Simulation summary

With HISS, we obtain for ScAl₄Sb₃P₂ (space group P1, No. 1) a calculated E_g of 1.93 eV.

With PBEsol+DMFT, we obtain for heazlewoodite-type trinickel diselenide a calculated E_g of 0.00 eV.

With HSE, we obtain for Zr6FeIn2 (space group P-62m) a N(E) within ~0.2 eV of E_F of 0.921 states/eV per atom.

With HSE, we obtain for LuTi₂Ga₄ (space group I4/mmm, No. 139) (uniaxially strained by +2.4% along [001]) a V/N of 17.5 A^3/atom.

With r²SCAN, we obtain for strontium peroxide (space group C2/c, No. 15) ((001) biaxial strain, ε = -2.25%) a strain energy per atom of 7.262 meV atom⁻¹ and a mean in-plane stress (negative in compression) of -3.287 GPa.

With r²SCAN, we obtain for NaMoTl₂F₆ (space group Fm-3m, No. 225) a formation energy of -2.48 eV atom⁻¹.

Calculations on NaScAg2Cl6 (space group R3) (+0.75% biaxial strain in the (0001) plane) with PET-OMAD-S (machine-learned potential) yield a strain energy per atom of 0.392 meV atom⁻¹ and a mean in-plane stress (negative in compression) of 0.342 GPa.

Calculations on Ga5P3As2 (space group Cm) with GGA-PBEsol (remark: without LO-TO splitting) yield a highest-frequency Γ mode without LO–TO splitting of 367 cm⁻¹.

With PBEsol0, we obtain for AlB2N3 (space group Cm) (+2% biaxial strain in the (001) plane, other dimensions held) a calculated direct band gap of 5.205 eV.

Calculations on Nb₃Cr (space group Immm, No. 71) with r²SCAN yield a V/N of 16.4 A^3/atom.

Calculations on CSi₃ (space group P-6m2, No. 187) with GGA-PBEsol yield a lowest ω_opt(Γ) (< 0 if imaginary) of 67.25 cm⁻¹.

Calculations on CaPtO₃ (space group Cmcm, No. 63) with SevenNet-l3i5 (machine-learned potential) yield a formation energy of -1.58 eV atom⁻¹.

With r²SCAN, we obtain for Mg₃CdF₈ (space group Immm, No. 71) a highest Γ-point phonon frequency of the simulation cell of 534.1 cm⁻¹ and an enthalpy of mixing ΔH_mix from the P42/mnm end members MgF₂ and CdF₂ of 26.25 meV atom⁻¹.

Calculations on magnesium sulfate (space group I-4, No. 82) with HSE (remark: without LO-TO splitting) yield a highest-frequency Γ mode without LO–TO splitting of 1182 cm⁻¹. When MgSO4 (Pnma) is measured, the highest zone-centre phonon is 1256 cm⁻¹ (powder, Raman spectroscopy).

Calculations on Mo3N (space group P6322) with HSE (remark: without LO-TO splitting) yield a highest-frequency Γ mode without LO–TO splitting of 621 cm⁻¹.

With HSE, we obtain for KZrF₅ (space group Immm, No. 71) a calculated E_g of 8.32 eV.

Calculations on sodium telluride (space group P4/nmm, No. 129) with DD-r2SCANH yield a calculated E_g of 3.18 eV.

With GGA-PBEsol, we obtain for Mn₂CoIn (space group F-43m, No. 216) ((111) biaxial strain, ε = -1%) (remark: not the ground state; without LO-TO splitting) a highest-frequency Γ mode without LO–TO splitting of 264 cm⁻¹.

With rSCAN, we obtain for CsFeF₆ (space group R-3m, No. 166) (remark: doubtful: it includes the strain energy of another functional's geometry) a formation energy of -2.33 eV atom⁻¹.

Calculations on Al2Se2Te (space group I41md) with vdW-DF-cx yield a formation energy of -0.74 eV atom⁻¹.

With r²SCAN, we obtain for PdPtNi₂GeSi (space group P4mm, No. 99) (uniaxially strained by -2.4% along [110]) a lowest ω_opt(Γ) (< 0 if imaginary) of 85.89 cm⁻¹.

With HSE, we obtain for MoPtO₄ (space group I4₁md, No. 109) (remark: without LO-TO splitting) a highest-frequency Γ mode without LO–TO splitting of 778 cm⁻¹.

Calculations on Ti6CN5 (space group P-31m) with GGA-PBEsol yield a lowest ω_opt(Γ) (< 0 if imaginary) of 244.2 cm⁻¹, a ρ_ph(300 K) in the ab plane of 28.99 uOhm cm, an e-ph resistivity at 300 K (I ∥ c) of 16.15 uOhm cm, an electron-phonon coupling strength λ of 0.432 and an electron mean free path (EMFP) at 300 K of 7.074 nm.

With r2SCAN+D3(BJ), we obtain for Ga₄Al₃NSb₆ (space group R3m, No. 160) (remark: doubtful: it includes the strain energy of another functional's geometry) a formation energy of -0.07 eV atom⁻¹.

Calculations on BiSb3Se6 (space group Pm) with PET-OMat-S+D3(BJ) (machine-learned potential) (remark: without LO-TO splitting) yield a highest-frequency Γ mode without LO–TO splitting of 202 cm⁻¹.

Calculations on CsNaSe (space group P4/nmm, No. 129) with r²SCAN yield a density ρ of 3.856 g/cm^3, a mean nearest-neighbour (NN) spacing of 3.207 Å, an a-axis length of 4.989 Å, a lattice constant c of 8.128 Å and an avg. NN distance at the Cs site (9 neighbors) of 3.754 Å. As measured, CsNaSe (P4/nmm) has a = 4.99, c = 8.087 Å (diffraction).

With N12, we obtain for BaPb2F6 (space group Immm) an average ε_∞ of 2.811 and a long-wavelength index of refraction (isotropic average) of 1.676.

Calculations on Mn2B (space group I4/mcm) (+1% biaxial strain in the (100) plane) with MACE-MPA-0 (machine-learned potential) yield a lowest ω_opt(Γ) (< 0 if imaginary) of 109.3 cm⁻¹.

Calculations on Sr₄TeSe₃ (space group Pmmm, No. 47) with GGA-PBEsol yield a hole effective mass m_h* harmonically averaged over directions of 0.389 m₀, an isotropic shear modulus μ (Hill approximation) of 26.95 GPa, a modulus of elasticity (Hill average) of 66.71 GPa, a Hill-averaged Poisson ratio of 0.238 and a longitudinal wave speed c_L in a polycrystal of 4.067 km s⁻¹.

Calculations on Ba₂MgIn₃ (space group Cm, No. 8) with HSE (remark: doubtful: it includes the strain energy of another functional's geometry) yield a formation energy of -0.49 eV atom⁻¹.

Calculations on SrZn2Al2 (space group I4/mmm) with SevenNet-0 (machine-learned potential) (remark: without LO-TO splitting) yield a highest-frequency Γ mode without LO–TO splitting of 207 cm⁻¹.

Calculations on Na2ZnSiTe4 (space group I-4) with HSEsol yield a V/N of 31.8 A^3/atom.